First-principles data

Formula & Symmetry & System & Method & Volume per atom [Å^3/atom] & experiment \\
\hline
CNi$_2$Zn & Fm-3m, cubic & - & revPBE & 10.4 & - \\
KLiTaNbO6 & C2 & - & GGA-PBE & 14.3 & - \\
PtTi$_2$V & Fm-3m, cubic & - & r²SCAN & 15.2 & - \\
Nb3Ga & Pm-3m & - & GGA-PBE & 17.3 & Nb3Ga (Pm-3n): volume 17.21 Å³/atom (diffraction) \\
calcium difluoride (CaF$_2$) & P4$_2$/mnm, tetragonal & - & PBE+U & 16.3 & CaF2 (Fm-3m): volume 13.59 Å³/atom (298 K, diffraction) \\
Co$_2$Ni$_2$Pd & R-3m, rhombohedral & at a pressure of 20 GPa & r²SCAN & 10.8 & - \\
GeHfO$_6$Si & P2, monoclinic & - & GGA-PBEsol & 18.0 & - \\
GeHg$_2$ & Fm-3m, cubic & - & r²SCAN & 24.6 & - \\
ordered CsI$_{0.5}$Br$_{0.5}$ & Fm-3m, cubic & biaxially strained by -1.6% in the (001) plane & GGA-PBEsol & 41.5 & - \\
zinc-blende scandium(III) nitride & F-43m, cubic & - & r²SCAN & 14.6 & ScN (Fm-3m): volume 11.46 Å³/atom (diffraction) \\
hafnium germanate (HfGeO$_4$) & Pmmm, orthorhombic & at a pressure of 5 GPa & MACE-MPA-0 (machine-learned potential) & 11.1 & HfGeO4 (I41/a) at ambient pressure: volume 10.34 Å³/atom (diffraction) \\
IrMo & Pm-3m, cubic & - & RPBE & 15.7 & IrMo (Pmma): volume 14.64 Å³/atom (diffraction) \\
Fe$_{11}$O$_{16}$Zn & P-4m2, tetragonal & - & PBE+U & 11.4 & - \\
orthorhombic calcium dichloride & Pnnm, orthorhombic & biaxially strained by +2.4% in the (010) plane & PET-OMAD-S (machine-learned potential) & 28.1 & unstrained CaCl2 (Pnnm): volume 28.09 Å³/atom (diffraction) \\
hexagonal tungsten silicide & - & - & SevenNet-l3i5 (machine-learned potential) & 13.7 & WSi2 (I4/mmm): volume 13.48 Å³/atom (diffraction) \\
Cd5ZnSSe5 & Cm & -1.2% uniaxial strain along [010] & GGA-PBE & 28.0 & - \\
willemite-II trisilicon tetranitride & I-43d, cubic & ε_[001] = +1.6%, uniaxial & PET-MAD-S 1.6+D3(BJ) (machine-learned potential) & 9.5 & unstrained Si3N4 (P63/m): volume 10.39 Å³/atom (200 K, diffraction) \\
Ba4Ti3O10 & Cmce & at 3 GPa & GGA-PBEsol & 13.4 & - \\
ordered GaP$_{0.75}$As$_{0.25}$ & R3m, rhombohedral & - & GGA-PBE & 22.0 & - \\
Bi$_2$GeTe$_4$ & I-4m2, tetragonal & - & rev-vdW-DF2 & 33.5 & Bi2GeTe4 (R-3m): volume 29.61 Å³/atom (diffraction) \\
Ba$_3$P & P6$_3$/mcm, hexagonal & - & LDA & 50.8 & - \\
O$_7$Sc$_2$Ti$_2$ & C2/m, monoclinic & biaxially strained by -0.75% in the (010) plane & GGA-PBEsol & 12.9 & - \\
bcc elemental tantalum & - & - & GGA-PBE & 18.3 & volume 18.06 Å³/atom (diffraction) \\
InGa2N3 & P3m1 & -1.2% uniaxial strain along [1-100] & MACE-MPA-0 (machine-learned potential) & 13.0 & - \\
WReSe4 & P-6m2 & - & rev-vdW-DF2 & 20.4 & - \\
CoNi2Cu & P2/m & -2.4% biaxial strain in the (010) plane & MACE-MPA-0 (machine-learned potential) & 10.9 & - \\
PtBi2 & P31m & - & PET-MAD-S 1.6 (machine-learned potential) & 26.6 & PtBi2 (Pa-3): volume 25.08 Å³/atom (diffraction) \\
rock-salt indium mononitride & Fm-3m, cubic & - & rev-vdW-DF2 & 13.1 & InN (P63mc): volume 15.39 Å³/atom (diffraction) \\
In$_2$LuSi & P4/mmm, tetragonal & - & PET-MAD-S 1.6 (machine-learned potential) & 21.3 & - \\
NbSi$_4$V$_3$ & Pmmm, orthorhombic & - & r²SCAN & 13.5 & - \\
Ag$_5$Au$_3$ & Pm, monoclinic & ε_[100] = -1%, uniaxial & SevenNet-l3i5 (machine-learned potential) & 18.1 & - \\
CGe$_3$Sn$_4$ & P-43m, cubic & - & PET-MAD-S 1.6 (machine-learned potential) & 25.1 & - \\